Calculated properties

Compound; Symmetry; System; Theory; Result; measured
SrAl2O4; C2, monoclinic; -; GAM; cell volume per atom 14.3 Å³ per atom; SrAl2O4 (P21): volume = 13.71 Å³/atom (diffraction)
ordered Hf0.5Ti0.5Ni; -; (11-20) surface slab, with a thickness of about 8 Å, orientation given in the ordered crystal's own axes; GGA-PBEsol; "lattice constant a 4.627 Å; lattice parameter b 7.178 Å; average nearest-neighbor distance 2.447 Å; vertical distance between the top and bottom atoms 6.235 Å"; -